{"compound": "NiPtSi2", "space_group": "#31", "method": "SevenNet-0 (machine-learned potential)", "volume [Å^3/atom]": 13.8}
{"compound": "Rh4Ir", "space_group": "#166", "method": "DFT (PBEsol)", "volume [Å^3/atom]": 13.6}
{"compound": "ZnS", "space_group": "#63", "measured": "ZnS (4-layer polytype, P63mc): volume 19.81 Å³/atom (diffraction)", "method": "DFT-LDA", "volume [Å^3/atom]": 16.9}
{"compound": "ordered Mo0.5W2.5Ir2Ni", "space_group": "#8", "system": "-1.2% biaxial strain parallel to (001)", "method": "r2SCAN meta-GGA", "volume [Å^3/atom]": 14.3}
{"compound": "hexagonal diamond Si", "space_group": "P63/mmc", "measured": "Si (Fd-3m): volume 20.02 Å³/atom (diffraction)", "method": "Stillinger-Weber (force field)", "volume [Å^3/atom]": 20.0}
{"compound": "Pd2AlSn", "space_group": "#14", "system": "[001] axis strained uniaxially by -1.6%", "method": "HSE06 hybrid DFT", "volume [Å^3/atom]": 17.2}
{"compound": "V4IrNi3", "space_group": "#166", "system": "at 6 gigapascals", "method": "MACE-MPA-0 (machine-learned potential)", "volume [Å^3/atom]": 12.5}
{"compound": "NaScTe2", "space_group": "P63/mmc", "method": "DFT (PBEsol)", "volume [Å^3/atom]": 28.5}
{"compound": "NiCu5Al4", "space_group": "#156", "method": "HSE06 hybrid DFT", "volume [Å^3/atom]": 13.5}
{"compound": "ZnFe3S4", "space_group": "P-43m", "method": "DFT-LDA", "remark": "not the ground state; doubtful", "volume [Å^3/atom]": 14.3}
{"compound": "LaZn2SbAs", "space_group": "P4/nmm", "method": "r2SCAN meta-GGA", "volume [Å^3/atom]": 22.7}
{"compound": "OsS2", "space_group": "#58", "measured": "OsS2 (Pa-3): volume 14.79 Å³/atom (diffraction)", "method": "DFT (PBEsol)", "volume [Å^3/atom]": 15.2}
{"compound": "Mo2Cr3Fe", "space_group": "#166", "method": "MACE-MPA-0 (machine-learned potential)", "volume [Å^3/atom]": 13.0}
{"compound": "ZrPt2S2Se4", "space_group": "#8", "method": "rev-vdW-DF2", "volume [Å^3/atom]": 21.7}
{"compound": "2H-InAgO2", "space_group": "P63/mmc", "measured": "InAgO2 (R-3m): volume 14.63 Å³/atom (diffraction)", "method": "SevenNet-l3i5+D3(BJ) (machine-learned potential)", "volume [Å^3/atom]": 15.1}
{"compound": "ordered Ag2In0.5Ga0.5", "space_group": "#63", "system": "-1.5% biaxial strain parallel to (100)", "method": "HSE06 hybrid DFT", "volume [Å^3/atom]": 18.1}
{"compound": "VNi3Se4", "space_group": "#46", "method": "r2SCAN meta-GGA", "remark": "doubtful", "volume [Å^3/atom]": 19.3}
{"compound": "W5Si3", "space_group": "#140", "system": "at 12 gigapascals", "method": "PET-OMat-S (machine-learned potential)", "volume [Å^3/atom]": 14.0}
{"compound": "NiMo7", "space_group": "P4/mmm", "method": "DFT (PBEsol)", "volume [Å^3/atom]": 14.8}
{"compound": "tetragonal scheelite BiVO4", "space_group": "#88", "measured": "BiVO4 (Pbcn): volume 13.51 Å³/atom (diffraction)", "method": "r2SCAN meta-GGA", "volume [Å^3/atom]": 12.7}
{"compound": "La3YIn4", "space_group": "#123", "system": "[100] axis strained uniaxially by +4.5%", "method": "MACE-MPA-0 (machine-learned potential)", "volume [Å^3/atom]": 30.0}
{"compound": "SrGe2Se3", "space_group": "#71", "method": "DFT-LDA", "volume [Å^3/atom]": 23.9}
{"compound": "Bi3SbO2S4", "space_group": "Cm", "system": "at 4.5 GPa", "method": "r2SCAN meta-GGA", "volume [Å^3/atom]": 20.8}
{"compound": "GeCl3F3Si", "space_group": "#12", "system": "at 3 gigapascals", "method": "PET-MAD-S 1.6+D3(BJ) (machine-learned potential)", "volume [Å^3/atom]": 19.4}